DFT results

r2SCAN+rVV10 predicts that Cu5PdIrTe7 (space group R3m) has a V/N of 20.5 A^3/atom.
rev-vdW-DF2 gives BaAlSi (space group P4/nmm) (no spin) a V/N of 25.9 A^3/atom.
r2SCAN gives hexagonal Pt₂Ag (space group P6₃/mmc, #194) a shear elastic modulus of 64 GPa and a Young's modulus (Y) of 173 GPa.
r2SCAN+rVV10 gives rhombohedral InSn₄Sb₅ (space group R3m, #160) a width of the photon-energy range with indefinite permittivity of 0.00 eV, a chroma C* of 0.0, a L* of 94, a red–green coordinate a* of 0.00, a yellowness (b*) of 0.0 and a smallest eigenvalue of the plasma frequency tensor of 4.92 eV.
r2SCAN predicts that orthorhombic Bi₃Os₂ReO₁₁ (space group Pnnn, #48) has a shear elastic modulus of 81 GPa and a Young's modulus (Y) of 211 GPa.
the spin-polarised Bethe-Salpeter equation (on G0W0's levels from HSE06) gives CuTiO3 (space group P-1) a lowest crystal-field (d-d) exciton energy calculated with the BSE of 1.34 eV.
Boltzmann transport at a constant relaxation time (r2SCAN's bands fitted to HSE06's, with spin-orbit coupling) predicts that As2S3 (space group P-3m1) (temperature: 600, bands: hse06, doping: 21) has a Seebeck coefficient at 600 K and an electron concentration of 10²¹ cm⁻³ in the constant relaxation time approximation of -113 μV/K, an electron transport effective mass at 600 K and a carrier density of 10²¹ cm⁻³ of 0.80 m_0, an electron complexity factor at 600 K and n = 10²¹ cm⁻³ of 4.3, an n-type PF_max (600 K, τ = 10 fs) of 45.4 μW/(cm K²), a doping-optimised n-type power factor along the most favourable axis at 600 K for a 10 fs scattering time of 61.6 μW/(cm K²) and a thermoelectric power factor (PF) anisotropy ratio, best/worst axis, with electron doping optimized for the best axis (T = 600 K) of 4.4.
r2SCAN predicts that orthorhombic Be₅CO₅ (space group Pmn2₁, #31) has a crystal density of 2.79 g/cm^3, a formation energy with respect to competing phases of 85 meV per atom, a cohesive energy per atom of 6.33 eV/atom and a DOS(EF) of 0.00 per eV per atom.
r2SCAN's bands fitted to HSE06's (with spin-orbit coupling) predicts that tetragonal ordered Mg₀.₂₅Hg₀.₂₅Cd₀.₅S (space group I4̄2m, #121) has a SOC-included HSE06 gap of the input bands of 2.21 eV.
HSE06 gives hexagonal InS (space group P6₃/mmc, #194) a calculated minimum direct energy gap of 1.70 eV and a calculated band-gap energy (incl. SOC) of 1.70 eV. As measured, InS (orthorhombic, Pnnm) has a smallest direct gap of 2.58 eV (single crystal, 10 K, optical absorption). As measured, InS (β, orthorhombic, Pnnm) has a band gap of 2.07 eV (indirect).
PBEsol predicts that orthorhombic TiMoSi₄ (space group F222, #22) has a phonon-limited resistivity along the most conductive direction at 300 K of 21.64 μΩ-cm, a resistivity anisotropy ρ_max/ρ_min of 1.22, an electron-phonon resistivity at 77 K in the Ziman approximation of 1.86 μΩ-cm, a phonon-limited TCR at 300 K of 0.416 % per K, a Drude relaxation time at 300 K of 18.2 fs and an unscreened plasma energy ħω_p calculated with the PBEsol functional of 3.34 eV.
r2SCAN gives tetragonal Pd₅TlAs (space group P4/mmm, #123) a crystal density of 11.65 g/cm^3, a formation energy with respect to competing phases of -57 meV per atom, a cohesive energy per atom of 4.01 eV/atom and a DOS(EF) of 0.15 per eV per atom.
r2SCAN predicts that orthorhombic AgIn₂ (space group Cmce, #64) (no spin) has a formation energy of -0.06 eV/atom.
r2SCAN predicts that cubic Sc₃GaN (space group Pm3̄m, #221) (spin-orbit: if heavy) has a lowest principal value of ρe-ph at 300 K from r2SCAN with any correction for spin-orbit interaction of 22.03 μΩ-cm, a ratio of worst-direction to best-direction resistivity in r2SCAN, after any SOC correction of 1.00, a phonon-limited resistivity at 77 K from the Ziman formula (r2SCAN, including any spin-orbit correction) of 1.85 μΩ-cm, a temperature coefficient of the phonon-limited resistivity at 300 K (r2SCAN, with any spin-orbit correction) of 0.418 % per K, a r2SCAN Drude scattering time τ of electrons at 300 K, including any SOC correction of 23.0 fs and a Drude plasma energy at the r2SCAN level, with any correction for the spin-orbit interaction of 3.11 eV.
r2SCAN+rVV10 predicts that trigonal In₂C₃Te₃ (space group P3m1, #156) has a calculated Eg of 0.07 eV.
r2SCAN predicts that the tetragonal Ba₂TaO₄ (001) surface (space group I4/mmm, #139) has a work function of 2.63 eV.